First-principles data

NbSn2PtTe7Se (Pm) by SCAN -> calculated band gap Eg 0.00 eV
ordered HfS1.5Se0.5 (Pm, #6) by PET-OMat-S+D3(BJ) (machine-learned potential) -> V/N 22.4 Å3/atom
SnHf2S5Te (P3m1, #156) by mBEEF -> average DOS within approximately ±0.4 eV of the Fermi level 0.136 states/eV per atom
Ga4PdCu3Y3 (Imm2, #44) by r2SCAN meta-GGA -> E_f -0.58 eV per atom
AlB2-type ScB2, Cl_B center, 1 in every 16 substituted by r2SCAN meta-GGA -> ΔE_sub 3.08 eV
VSe2H (R3m, #160) by r²SCAN+D3(BJ) -> cell parameter a 3.239 Å, cell length c 19.67 Å, density 5.850 g/cc, average nearest-neighbor distance 2.190 Å, average distance from Se to its 6 nearest neighbors 2.512 Å
AuSr2 (Pnnm, #58), neutral Va_Au center, supercell size: 24 atoms by r2SCAN meta-GGA -> average outward relaxation of the first-neighbor shell around the defect 0.012 Å, largest displacement of a host atom 0.045 Å
InIr2Nb2 (P4/mbm, #127), (101) face, slab thickness = 9.6 Å by HSE06 hybrid DFT -> average DOS within approximately ±0.2 eV of the Fermi level 0.479 states/eV per atom
ScLaO3 (R-3c, #167) by DSH -> calculated band gap Eg 6.97 eV [measured: ScLaO3 (Pnma): band gap 6.0 eV (onset of optical conductivity)]
Zn2Ag3Sc (P63/mmc, #194), (10-10) face, slab thickness = 3.9 Å by HSE06 hybrid DFT -> calculated band gap Eg 0.00 eV
TiZnCu2S4 (Pmn21, #31) by r2SCAN meta-GGA -> photon energy at which the absorption coefficient reaches 10 μm⁻¹ 1.599 eV, reflectance (589 nm) 38.29 %, RI at 589 nm 3.457, extinction coefficient at 589 nm 1.595, RI at 193 nm 1.784, extinction coefficient at 193 nm 1.308
CuSiAsS (R3m, #160), (11-20) face, slab thickness = 7.5 Å by DFT (PBEsol) -> electron affinity 4.78 eV